DFT results

When In0.5Al0.5P (zincblende random alloy, F-43m) is measured, the smallest direct gap is 2.6 eV (film, low-temperature optical absorption).
Q: What does HSE give for InAlP2 (indium aluminum phosphide) (space group P-4m2) (+1% uniaxial strain along [110], other dimensions held)?
A: The calculated smallest direct gap is 2.256 eV.

Task: estimate the optB88-vdW result for W2Se3Te (space group P3m1) (-3% uniaxial strain along [11-20]).
Answer: hole mass (harmonic mean over directions) 1.097 m_e, energy relative to the unstrained cell 10.99 meV/atom and uniaxial stress, positive in tension -5.319 GPa

Q: What does GGA-PBE give for the Cu-Al-Ga compound Cu7Al2Ga2 (space group P-6m2) (+3% uniaxial strain along [1-100], other dimensions held)?
A: The density of states within about 0.4 eV of the Fermi level is 0.232 states/eV per atom, the energy relative to the unstrained cell is 7.328 meV/atom and the uniaxial stress, positive in tension is 5.444 GPa.

In the lab, unstrained SiC (4H, P63mc) shows a band gap of 3.3 eV (indirect).
Q: What does PBE0@PBE give for silicon carbide (space group P3m1) (-1.5% biaxial strain in the (0001) plane)?
A: The calculated band gap is 3.23 eV.

Q: What does PET-OMAD-S (machine-learned potential) give for Ga5AlN6 (space group P3m1)?
A: The bulk modulus is 186 GPa.

Task: estimate the r²SCAN result for Ca2ZrTiO6 (space group P4/mmm).
Answer: calculated band gap 2.07 eV

Task: estimate the HSE result for SnSi5C6 (space group Cm) (-2.4% biaxial strain in the (001) plane).
Answer: calculated smallest direct gap 3.515 eV

Task: estimate the optB88-vdW result for BST50 (space group Fm-3m) (+1.12% shear strain between [001] and [110]).
Answer: mean electron mass 0.60 electron masses

Experimentally, Ga2AlN3 (alloy, P63mc) has a band gap of 4.09 eV (film, photoluminescence peak).
Q: What does HSE06@PBE give for Ga2AlN3 (gallium aluminum nitride) (space group P3m1)?
A: The calculated band gap is 3.65 eV.

Q: What does HSE06@PBE give for WSe3 (space group P4/mbm) (+0.75% biaxial strain in the (001) plane)?
A: The calculated band gap is 0.92 eV.

Task: estimate the vdW-DF-cx result for MnCoB8 (manganese cobalt boride) (space group P2/m) (+3% biaxial strain in the (001) plane, other dimensions held).
Answer: density of states within about 0.2 eV of the Fermi level 0.439 states/eV per atom, spin polarisation near the Fermi level -2.93 % and largest spin moment on one atom 0.562 μB

Q: What does DFT-LDA give for a two-dimensional crystal of carbon (-1.5% uniaxial strain along a shortest lattice vector) (remark: without LO-TO splitting)?
A: The top optical phonon is 1641 cm⁻¹.

Task: estimate the MS2 result for V10Pb3Si3 (space group P-62m) (remark: doubtful: it includes the strain energy of another functional's geometry).
Answer: energy of formation 0.05 eV per atom

Q: What does r²SCAN give for PtNi7 (space group C2/m) (remark: doubtful: it includes the strain energy of another functional's geometry)?
A: The energy of formation is -0.03 eV per atom.

Q: What does GGA-PBEsol give for ZrTiSiGe (space group Pm) (+1.5% biaxial strain in the (001) plane, other dimensions held)?
A: The density of states within about 0.2 eV of the Fermi level is 0.285 states/eV per atom, the energy relative to the unstrained cell is 6.759 meV/atom and the mean in-plane stress, positive in tension is 4.815 GPa.

Task: estimate the HSE result for Al2PAs (space group Cm).
Answer: calculated band gap 2.09 eV